CdCN2 (cadmium cyanamide) (space group #166), uniaxially strained by -0.75% along [11-20] | r2SCAN (remark: without LO-TO splitting) | highest Γ-point phonon frequency 2044 1/cm
AlRh2Ta (space group #123), fixed WRh2Al cell | HSE06 (remark: without LO-TO splitting) | highest Γ-point phonon frequency 367 1/cm
K3GeSe3 (space group #12), -2.4% (010) biaxial strain | PBEsol (remark: without LO-TO splitting) | highest Γ-point phonon frequency 297 1/cm
ordered In0.5Ga0.5S (space group #11), +0.8% (010) biaxial strain | PBEsol (remark: without LO-TO splitting) | highest Γ-point phonon frequency 412 1/cm
In4Ni (space group #221) | PET-OMat-S (machine-learned potential) (remark: without LO-TO splitting) | highest Γ-point phonon frequency 263 1/cm
Ba2SiAl (space group #160) | PBEsol (remark: without LO-TO splitting) | highest Γ-point phonon frequency 418 1/cm
hexagonal-diamond germanium, uniaxially strained by +1% along [1-100] | Tersoff (force field) (remark: without LO-TO splitting) | highest Γ-point phonon frequency 329 1/cm; vs measured: unstrained Ge (4-layer polytype, P63/mmc): highest zone-centre phonon 299 cm⁻¹ (powder, Raman)
PtGe2 (platinum digermanide) (space group #225), fixed PtSn2 cell | r2SCAN (remark: without LO-TO splitting) | highest Γ-point phonon frequency 76 1/cm
Al2ZnNiIr2Ta3 (space group #38) | MACE-MPA-0 (machine-learned potential) (remark: without LO-TO splitting) | highest Γ-point phonon frequency 298 1/cm
Al2GaZr (space group #139), 20 GPa | r2SCAN (remark: without LO-TO splitting) | highest Γ-point phonon frequency 379 1/cm
FeCr3Mo2 (space group #166), 8 GPa | PBEsol (remark: without LO-TO splitting) | highest Γ-point phonon frequency 415 1/cm
chalcopyrite magnesium silicon nitride, uniaxially strained by +1.5% along [110] | r2SCAN (remark: without LO-TO splitting) | highest Γ-point phonon frequency 884 1/cm; vs measured: unstrained MgSiN2 (wurtzite-derived orthorhombic, Pna21): highest zone-centre phonon 1026 cm⁻¹ (powder, Raman)
Sn2S3 (tin sesquisulfide) (space group #12) | r2SCAN+rVV10 (remark: without LO-TO splitting) | highest Γ-point phonon frequency 297 1/cm
MnPt3Ga2 (space group P-3m1) | SevenNet-0 (machine-learned potential) (remark: not the ground state; without LO-TO splitting) | highest Γ-point phonon frequency 181 1/cm
PbLi2GeS3Se (space group #8) | PET-MAD-S 1.6 (machine-learned potential) (remark: without LO-TO splitting) | highest Γ-point phonon frequency 375 1/cm
Ga4HgSb4S (space group #160), fixed HgIn4Sb4S cell | r2SCAN (remark: without LO-TO splitting) | highest Γ-point phonon frequency 286 1/cm
Al4NiCuRh6 (space group #139), -0.75% (100) biaxial strain | PET-OMat-S (machine-learned potential) (remark: without LO-TO splitting) | highest Γ-point phonon frequency 362 1/cm
GeSi5 (space group #12), fixed SnSi5 cell | MACE-MPA-0 (machine-learned potential) (remark: without LO-TO splitting) | highest Γ-point phonon frequency 385 1/cm
GeSbSe3 (space group #148), uniaxially strained by +0.5% along [1-100] | rVV10 (remark: without LO-TO splitting) | highest Γ-point phonon frequency 294 1/cm
SrCa3O4 (space group Pm-3m), +3% biaxial strain in the (001) plane, other dimensions held | PBEsol (remark: without LO-TO splitting) | highest Γ-point phonon frequency 396 1/cm
Ge3ScGaTe6 (space group #160) | rVV10 (remark: without LO-TO splitting) | highest Γ-point phonon frequency 223 1/cm
Ga2Cu2SeTe3 (space group #5), biaxially strained by -3.6% in the (001) plane, cell otherwise fixed | PBEsol (remark: without LO-TO splitting) | highest Γ-point phonon frequency 254 1/cm
Nb5Ta2Ti (space group #139) | PBEsol (remark: without LO-TO splitting) | highest Γ-point phonon frequency 214 1/cm
GaAlIn2S4 (space group #121) | r2SCAN (remark: without LO-TO splitting) | highest Γ-point phonon frequency 479 1/cm
CdRb2GeS4 (space group #82), fixed K2CdGeS4 cell | r2SCAN (remark: without LO-TO splitting) | highest Γ-point phonon frequency 399 1/cm
VMoSe2Te2 (space group #156) | rVV10 (remark: without LO-TO splitting) | highest Γ-point phonon frequency 310 1/cm
zinc-blende SiGe (space group F-43m), at 4.5 GPa | LDA (remark: without LO-TO splitting) | highest Γ-point phonon frequency 432 1/cm; vs measured: Si0.5Ge0.5 (diamond-type random alloy, Fd-3m): highest zone-centre phonon 490 cm⁻¹ (film, 300 K, Raman scattering)
In2BaTeSe3 (space group #5), -1% (100) biaxial strain | r2SCAN (remark: without LO-TO splitting) | highest Γ-point phonon frequency 231 1/cm
GeO2 (germanium dioxide) (space group #33) | PBEsol (remark: without LO-TO splitting) | highest Γ-point phonon frequency 910 1/cm; vs measured: GeO2 (rutile-type, P42/mnm): highest zone-centre phonon 873 cm⁻¹ (300 K, micro-Raman spectroscopy)
Hg2Mg2SSe3 (space group #156) | PET-OMAD-S (machine-learned potential) (remark: without LO-TO splitting) | highest Γ-point phonon frequency 335 1/cm
NiCoIr10 (space group #139) | PET-OMat-S (machine-learned potential) (remark: without LO-TO splitting) | highest Γ-point phonon frequency 242 1/cm
NiCo4 (space group #71) | r2SCAN (remark: without LO-TO splitting) | highest Γ-point phonon frequency 256 1/cm